Computed values

Q: What does MACE-MPA-0 (machine-learned potential) give for ZnLa2Si (P21/m, monoclinic)?
A: The volume is 26.6 Å³/atom.

Task: estimate the HSE06 result for Al5As4Bi (I-4, tetragonal).
Answer: volume 24.4 Å³/atom

Q: What does r2SCAN give for AlHg2AgS4 (Ama2, orthorhombic)?
A: The volume is 23.8 Å³/atom.

Task: estimate the PET-OMat-S (machine-learned potential) result for CdAlPd6 (P4/mmm, tetragonal).
Answer: volume 15.6 Å³/atom

Q: What does PBEsol give for Al5N2PAs2 (Imm2, orthorhombic)?
A: The volume is 16.3 Å³/atom.

Q: What does MACE-MPA-0 (machine-learned potential) give for Ga2Zn2MgSr (C2/m, monoclinic)?
A: The volume is 21.3 Å³/atom.

Q: What does r2SCAN give for α-CTa2?
A: The volume is 13.8 Å³/atom.
Experimentally, it has a volume of 13.77 Å³/atom (293 K, diffraction).

Task: estimate the PET-OMat-S+D3(BJ) (machine-learned potential) result for ZrSe2I2 (P-1, triclinic).
Answer: volume 30.8 Å³/atom

Q: What does PBEsol give for In3Al5Sb4As4 (Cm, monoclinic)?
A: The volume is 28.4 Å³/atom.

Q: What does r2SCAN give for HfPdGe (Pnma)?
A: The volume is 16.8 Å³/atom.

Q: What does HSE06 give for Rb4IBr3F4 (Amm2)?
A: The volume is 28.6 Å³/atom.

Task: estimate the PBEsol result for In3Co4Mn (C2/m, monoclinic).
Answer: volume 13.7 Å³/atom